DFT results

Formula, Symmetry, Case, Theory, Remark, Result, experiment
Ba2ZrPbO6, Fm-3m, -, r²SCAN, -, highest zone-centre vibration of the computed cell 750.0 cm⁻¹, -
RbNiPF6, P3, -, GGA-PBEsol, -, volume 17.5 Å³ per atom, -
InAl3N3P, No. 6, -2.25% isotropic strain within the (001) plane, HSE, -, calculated band gap 0.62 eV, -
RuPd3, No. 221, -, HSE, -, elastic constant C44 125.2 GPa; Poisson's ratio (Hill average) 0.304; longitudinal speed of sound in a polycrystal 5.338 km/s; transverse speed of sound in a polycrystal 2.833 km/s; elastic Debye temperature 387.4 K, -
ordered GaAs0.5P0.25Sb0.25, No. 82, -, HSE, -, energy of formation -0.39 eV per atom, -
BaRh2Zn, No. 166, -, MS-PBEl, -, volume 23.7 Å³ per atom, -
AgMg2BO4, No. 121, -, HSE12, -, mean electron mass 0.38 electron masses, -
BaSr3Cl4Br4, I4mm, -, GGA-PBEsol, doubtful, hole mass (harmonic mean over directions) 0.932 m_e, -
ScRhIr2, P4/mmm, -, r2SCAN+rVV10, -, energy of formation -0.65 eV per atom, -
AlAsO4, No. 82, -, HSE, -, calculated band gap 6.51 eV, -
BaAlAuGa2, No. 44, -, r2SCAN+SOC, -, density of states within about 0.2 eV of the Fermi level 0.384 states/eV per atom, -
ScHfSbO6, No. 149, -, r²SCAN, doubtful, hole mass (harmonic mean over directions) 1.434 m_e, -
MgCuAgHfTe4, No. 82, -, PET-MAD-S 1.6 (machine-learned potential), -, energy of formation -0.54 eV per atom, -
Ni2PtCo, No. 123, -, GGA-PBEsol, -, volume 11.7 Å³ per atom, -
InSBr, No. 31, -, r2SCAN+D4, -, energy of formation -0.95 eV per atom, -
Ta5Nb3Pt4, I4mm, -, GGA-PBEsol, -, volume 16.8 Å³ per atom, -
10H-ZnS, -, -1.5% isotropic strain within the (11-20) plane, r²SCAN, -, volume 19.2 Å³ per atom, "unstrained ZnS (10-layer polytype, P63mc): volume = 19.76 Å³/atom (diffraction)"
AgZnAsO4, No. 82, -, HSE06+BSE, -, binding energy of the lowest direct exciton 0.575 eV; energy of the lowest bright exciton 2.747 eV; refractive index at 589 nm with excitons 1.915, -
CaB2Se4, No. 66, -, GGA-PBEsol, without LO-TO splitting, top optical phonon 717 cm⁻¹, -
1T-PtSe2, -, -, DFT-LDA, doubtful: it relaxed to a cell whose proportions differ from the given one's by over 8%, lowest optical phonon at the zone centre (negative if imaginary) 164.2 cm⁻¹, -
KAlC2O6, No. 148, -, mBJ, -, mean electron mass 1.60 electron masses, -
K2GeH6, No. 164, -, r²SCAN, -, hole mass (harmonic mean over directions) 0.800 m_e, -
CdY2Ag, No. 123, -2.4% isotropic strain within the (001) plane, r²SCAN, -, "density of states within about 0.2 eV of the Fermi level 0.713 states/eV per atom; mean Fermi velocity 3.976 10⁵ m/s; energy relative to the unstrained cell 4.242 meV/atom; mean in-plane stress, positive in tension -1.275 GPa", -
La3Zn2Ga, No. 123, "under biaxial strain of +1.5% in the (100) plane, other dimensions fixed", GGA-PBEsol, without LO-TO splitting, top optical phonon 117 cm⁻¹, -
TiTa4Mo, C2/m, "+1.5% uniaxial strain along [100], other dimensions held", r²SCAN, -, lowest optical phonon at the zone centre (negative if imaginary) 99.65 cm⁻¹, -
galena (PbS), Fm-3m, -, GGA-PBEsol, -, lattice constant a 5.902 Å; density 7.731 g/cm³; mean distance to the nearest neighbour 2.951 Å; mean distance from Pb to its 6 nearest neighbours 2.951 Å, "a = 5.936 Å (galena), density = 7.597 g/cm³ (galena, at STP)"
Pd2AuSn, No. 225, -, LAK, -, energy of formation -0.29 eV per atom, -
MgGa, No. 221, -, r²SCAN, -, volume 18.7 Å³ per atom, MgGa (I41/a): volume = 19.16 Å³/atom (diffraction)
MgLu2TiO6, No. 148, -, HSE, -, energy of formation -3.36 eV per atom, -
ScIn2AlN4, Cmmm, -, HSE12s, -, calculated band gap 2.37 eV, -
Rb2NbSeBrCl4, No. 107, -, DD-RSH-CAM, -, calculated band gap 3.92 eV, -
K2CdSnBr6, No. 146, -, vdW-DF3-opt1, -, calculated band gap 1.73 eV, -